Simulation summary

MACE-MPA-0 (machine-learned potential) gives tantalum(V) oxide (Pmmn, no. 59) (remark: doubtful) an average volume per atom of 14.2 Å^3/atom. Measurements on Ta2O5 (Pmmm) find a volume of 12.73 Å³/atom (diffraction).
MACE-MPA-0 (machine-learned potential) predicts that InSc4N5 (R-3m, no. 166) has an average volume per atom of 11.8 Å^3/atom.